DFT results

With r2SCAN, at 300 K with vibrations, we obtain for Ba$_{7}$Cl$_{2}$F$_{12}$ (#174) a volume at 300 K with vibrations by r2SCAN of 19.88 Å³ per atom.
Calculations on Mg$_{2}$Ni$_{4}$SnSb (#123) with DFT-PBEsol yield a shear modulus of 51 GPa and a Young's modulus of 134 GPa.
Calculations on WC-type molybdenum mononitride (#187) with DFT-r2SCAN yield a volume of 10.1 Å³/atom. Experimentally, MoN (P63mc) has a volume of 10.01 Å³/atom (diffraction).
Calculations on LiMg$_{2}$Be$_{8}$AlN$_{8}$ (#12) with MPB, on r2SCAN with the gap of HSE06 yield a shortest wavelength at which a waveguide's dispersion is anomalous of 497 nm.
Calculations on La3BiThO4Te (P4/nmm) (temperature: 300) with Boltzmann equation in r2SCAN yield a mean lattice thermal conductivity at 300 K by the Boltzmann equation in r2SCAN of 5.79 W/(m K), a lattice thermal conductivity in r2SCAN at 300 K in the worst direction of 1.92 W/(m K), a ratio of the lattice thermal conductivity in r2SCAN at 300 K in the best direction to that in the worst of 4, a mean width of the phonons, as a share of their frequency, in r2SCAN at 300 K of 1.7 % and a share of the lattice thermal conductivity that is tunnelling between modes at 300 K by the Boltzmann equation in r2SCAN of 3.73 %.
With Boltzmann equation in the hybrid HSE06, we obtain for Zn$_{4}$H$_{2}$SCl$_{4}$ (#82) (temperature: 300) a mean lattice thermal conductivity in HSE06 at 300 K of 0.64 W/(m K), a lattice thermal conductivity in its worst direction at 300 K by the Boltzmann equation in HSE06 of 0.40 W/(m K), a ratio of the best direction's lattice thermal conductivity to the worst's at 300 K by the Boltzmann equation in HSE06 of 1.95, a mean width of the phonons, as a share of their frequency, at 300 K by the Boltzmann equation in HSE06 of 6.73 % and a share of the lattice thermal conductivity that is tunnelling between modes at 300 K by the Boltzmann equation in HSE06 of 28.21 %.
Calculations on Tl$_{2}$HgS$_{4}$ (#122) with r2SCAN+rVV10 yield a density of 6.51 g/cm³, an energy above competing phases of 72 meV/atom and a cohesive energy of 2.73 eV/atom.
Calculations on KNaNb2O6 (R3) with r2SCAN, of the electrons alone, at long wavelengths yield a birefringence of 0.092 and a refractive index of 2.198. Measurements on Na0.5K0.5NbO3 (alloy, Amm2) find a refractive index of 2.23 (film, at 670 nm, along c, 298 K, approximate value, waveguide refractometry).
Calculations on K$_{2}$Li$_{2}$Ba$_{4}$Ag$_{4}$Po$_{3}$Te$_{9}$ (#25) with r2SCAN+rVV10 yield a density of 6.30 g/cm³, a cohesive energy of 3.43 eV/atom and a states at Fermi level of 0.108 per eV per atom.
Calculations on Sr$_{4}$RuO$_{6}$ (#167) with DFT-r2SCAN yield a net moment of 0.00 μB/atom.
With Boltzmann equation in r2SCAN+U, we obtain for Rh$_{3}$VO$_{6}$ (#146) (temperature: 300) (remark: without scattering by spins) a mean lattice thermal conductivity in r2SCAN+U at 300 K of 37.0 W/(m K), a lattice thermal conductivity in its worst direction at 300 K by the Boltzmann equation in r2SCAN+U of 36.61 W/(m K) and a ratio of the best direction's lattice thermal conductivity to the worst's at 300 K by the Boltzmann equation in r2SCAN+U of 1.03.
With G0W0@r2SCAN, we obtain for MoSi (#187) a lifetime of electrons at 2 eV by G0W0 of 7.4 fs, an inelastic mean free path of electrons at 2 eV by G0W0 of 4.1 nm, an inelastic mean free path of electrons at 5 eV by G0W0 of 1.3 nm, a lifetime of holes at 2 eV by G0W0 of 4.9 fs and an inelastic mean free path of holes at 2 eV by G0W0 of 2.0 nm.
Calculations on MgZr$_{2}$N$_{3}$ (#71) with r2SCAN+rVV10 yield a shear modulus of 165 GPa and a Young's modulus of 399 GPa.
With DFT-r2SCAN, we obtain for Ni$_{5}$Si$_{2}$B (#140) a volume of 10.0 Å³/atom.
Calculations on the Bi$_{8}$TiF$_{6}$ (011) surface (#1) with DFT-r2SCAN (remark: perhaps lowered by a distortion) yield a surface energy of 0.12 J/m2.
With DFT-r2SCAN, we obtain for tetragonal germanium phosphide (#107) an energy of formation of 0.08 eV/atom. Experiment gives GeP (C2/m) a formation enthalpy of -21 kJ/mol (298.15 K).